Simulation summary

As measured, BeSe (F-43m) has a = 5.139 Å (sphalerite, 298 K) and a density of 4.315 g/cm³ (sphalerite). When B3 BeSe is calculated with PBE, the lattice constant a is 5.185 Å, the density is 4.193 g/cm³, the mean distance to the nearest neighbour is 2.245 Å and the mean distance from Se to its 4 nearest neighbours is 2.245 Å.
We ran r2SCAN on a B<sub>Si</sub> center (site 7 of 10) in GeCSi<sub>10</sub> (P1) (1 of 30 replaced) and found that its lattice constant a is 3.713 Å, its lattice constant b is 7.411 Å, its lattice constant c is 8.317 Å, its mean distance from the doped site to its 4 nearest neighbours is 2.082 Å and its change in volume per atom is -2.629 %.
In experiments on unstrained NaCrS2 (caswellsilverite, R-3m), a = 3.541, c = 19.35 Å. We ran PBEsol on NaCrS<sub>2</sub> (R-3m) (biaxially strained by -3% in the (0001) plane) and found that its lattice constant a is 3.431 Å and its lattice constant c is 19.72 Å.
When a N<sub>C</sub> center in Sn<sub>2</sub>CSi (P3m1) (x_N = 25%) is calculated with PBE, the lattice constant a is 3.940 Å, the lattice constant c is 6.557 Å, the mean distance from the doped site to its 4 nearest neighbours is 2.335 Å and the change in volume per atom is 0.675 %.
When an O<sub>N</sub> center (next to 1 Al and 3 Ga) in ordered Ga<sub>0.5</sub>Al<sub>0.5</sub>N (P3m1) (1 of 18 replaced) is calculated with PBEsol, the lattice constant a is 3.156 Å, the lattice constant c is 5.120 Å, the mean distance from the doped site to its 4 nearest neighbours is 1.987 Å and the change in volume per atom is 1.095 %.
When GeSi<sub>2</sub> (P-3m1) (+1% biaxial strain in the (0001) plane ({111} of the parent cubic lattice)) is calculated with PBEsol, the lattice constant a is 3.934 Å and the lattice constant c is 9.513 Å.
In experiments on ThTl3 (Pm-3m), a = 4.751 Å (L1_2) and the density is 13.11 g/cm³ (L12, 298 K, X-ray powder diffraction). When ThTl<sub>3</sub> (Pm-3m) is calculated with r2SCAN, the lattice constant a is 4.802 Å, the density is 12.67 g/cm³, the mean distance to the nearest neighbour is 3.396 Å and the shortest distance between two atoms is 3.396 Å.
We ran r2SCAN on a Hf<sub>Ta</sub> center in WC-type TaN (1 of 18 replaced) and found that its lattice constant a is 2.947 Å, its lattice constant c is 2.891 Å, its mean distance from the doped site to its 6 nearest neighbours is 2.258 Å and its change in volume per atom is 0.512 %.
In the lab, In6S7 (P21/m) shows a = 9.088 Å (on the paper's own axes). When In6S7 (P21/m) is calculated with PBEsol, the lattice constant a is 9.054 Å, the lattice constant b is 3.875 Å, the lattice constant c is 17.09 Å, the density is 5.169 g/cm³, the mean distance to the nearest neighbour is 2.600 Å and the β of the conventional cell is 101.8 °.
When a C<sub>As</sub> center (site 2 of 2) in ordered AlP<sub>0.25</sub>As<sub>0.75</sub> (Amm2) (x_C = 16.7%) is calculated with PBEsol, the lattice constant a is 3.874 Å, the lattice constant b is 7.706 Å, the lattice constant c is 10.96 Å, the mean distance from the doped site to its 4 nearest neighbours is 2.018 Å and the change in volume per atom is -7.981 %.
In the lab, NiSe (phase not stated) shows a density of 7.36 g/cm³. We ran PBE+D3(BJ) on NiSe (P4/nmm) and found that its lattice constant a is 3.592 Å, its lattice constant c is 5.161 Å, its density is 6.866 g/cm³, its mean distance to the nearest neighbour is 2.356 Å and its mean spacing of the layers is 5.161 Å.
When WRuO<sub>4</sub> (Cmmm) is calculated with PBEsol, the lattice constant a is 6.766 Å, the lattice constant b is 6.841 Å, the lattice constant c is 2.783 Å, the density is 8.997 g/cm³, the mean distance to the nearest neighbour is 1.959 Å and the shortest distance between two atoms is 1.927 Å.
We ran PBE on an In<sub>Si</sub> center (site 5 of 5) in ordered Ge<sub>0.125</sub>Si<sub>0.875</sub> (C2/m) (x_In = 3.57%) and found that its lattice constant a is 15.65 Å, its lattice constant b is 7.825 Å, its lattice constant c is 5.528 Å, its mean distance from the doped site to its 4 nearest neighbours is 2.564 Å and its change in volume per atom is 1.811 %.
We ran PBE+D3(BJ) on a Sb<sub>Se</sub> center (next to 2 Pt and 1 Sn) in SnPtS<sub>2</sub>Se<sub>2</sub> (Pm) (1 of 8 replaced) and found that its lattice constant a is 5.178 Å, its lattice constant b is 3.775 Å, its lattice constant c is 6.477 Å, its mean distance from the doped site to its 3 nearest neighbours is 2.725 Å and its change in volume per atom is -1.131 %.
When a Li<sub>Mg</sub> center (site 1 of 3) in Mg<sub>7</sub>Ti (P-6m2) (1 of 21 replaced) is calculated with PBE, the lattice constant a is 6.358 Å, the lattice constant c is 5.010 Å, the mean distance from the doped site to its 12 nearest neighbours is 3.126 Å and the change in volume per atom is -0.505 %.
We ran PBEsol on CuCrSnS<sub>4</sub> (Imma) and found that its lattice constant a is 7.000 Å, its lattice constant b is 7.247 Å and its lattice constant c is 10.11 Å.
When ordered WS<sub>0.5</sub>Se<sub>1.5</sub> (Pmn2<sub>1</sub>) is calculated with r2SCAN+D3(BJ), the lattice constant a is 3.266 Å, the lattice constant b is 12.96 Å and the lattice constant c is 5.650 Å.
We ran r2SCAN on InGa<sub>2</sub>P<sub>3</sub> (P6<sub>3</sub>mc) and found that its lattice constant a is 3.946 Å and its lattice constant c is 19.61 Å.
We ran PBEsol on MnFeCo<sub>3</sub>Ni<sub>3</sub> (P4mm) and found that its lattice constant a is 3.483 Å and its lattice constant c is 6.959 Å.
We ran PBE+D3(BJ) on a Sb<sub>Se</sub> center (site 4 of 5) in ordered Hf<sub>0.2</sub>Ti<sub>0.8</sub>Se<sub>2</sub> (P-3m1) (x_Sb = 10%) and found that its lattice constant a is 3.512 Å, its lattice constant c is 29.95 Å, its mean distance from the doped site to its 3 nearest neighbours is 2.890 Å and its change in volume per atom is 0.677 %.
We ran PBEsol on ordered Ga<sub>0.75</sub>Al<sub>0.25</sub>N (P3m1) and found that its lattice constant a is 3.164 Å and its lattice constant c is 20.55 Å.
In the lab, ZrTiO4 (orthorhombic, Pbcn) shows a density of 5.15 g/cm³ (theoretical density from unit cell). When ZrTiO4 (P21212) is calculated with PBE, the lattice constant a is 4.766 Å, the lattice constant b is 5.132 Å, the lattice constant c is 5.704 Å, the density is 4.835 g/cm³, the mean distance to the nearest neighbour is 1.967 Å and the shortest distance between two atoms is 1.899 Å.
When LuScAs<sub>2</sub> (P4/mmm) is calculated with PBE, the lattice constant a is 3.963 Å, the lattice constant c is 5.602 Å, the density is 6.980 g/cm³, the mean distance to the nearest neighbour is 2.801 Å and the mean distance from As to its 6 nearest neighbours is 2.802 Å.
We ran PBEsol on RuNi3 (Pmmn) and found that its lattice constant a is 4.104 Å, its lattice constant b is 5.013 Å, its lattice constant c is 4.323 Å, its density is 10.35 g/cm³, its mean distance to the nearest neighbour is 2.488 Å and its shortest distance between two atoms is 2.484 Å.